Within MACE-MPA-0 (machine-learned potential), Fe₂AlSi (P4/mmm, no. 123) is found to have a bulk modulus of 226 GPa.
Au₈AgSn₂ (C2/m, no. 12) (-1.5% uniaxial strain along [100], other dimensions held) was studied in DFT (PBEsol), where its average nearest-neighbor distance equals 2.863 Å, its shortest bond length from Ag to its first coordination sphere equals 2.868 Å and its maximum first-shell bond length around silver equals 2.922 Å.
Experimentally, Cr2P (Imm2) has a volume of 12.10 Å³/atom (diffraction). Cr2P (Fm-3m) was studied in DFT (PBEsol), where its volume equals 13.0 Å^3/atom.
Sc2Rh4ZnAl (P4/mmm) was studied in vdW-DF3-opt1, where its E_f equals -0.97 eV atom⁻¹.
MgZnC (F4̄3m, no. 216) was studied in hybrid DFT (HSE06), where its median optical excitation energy equals 5.655 eV.
Within hybrid DFT (HSE06), Li₂SrCrO₄ (I4̄2m, no. 121) is found to have an elastic stiffness constant C44 of 39.70 GPa, a largest atomic spin magnetic moment of 1.654 μ_B, a VRH Poisson's ratio of 0.290, a longitudinal sound velocity v_l (polycrystalline) of 6.144 km s⁻¹, an aggregate shear-wave velocity V_S of 3.339 km s⁻¹ and a θ_D from elastic constants of 488.1 K.
CrMo₃ (Fm3̄m, no. 225) (at 5 GPa) was studied in DFT (LDA), where its density of states N(E) averaged over approximately E_F ± 0.2 eV equals 0.618 states/eV per atom.
As measured, unstrained TaSe2 (P63/mmc) has a volume of 21.58 Å³/atom (diffraction). 2H-tantalum(IV) selenide (P6₃/mmc, no. 194) (+1.2% uniaxial strain along [1-100]) was studied in HSE06+D3(BJ), where its volume equals 20.8 Å^3/atom.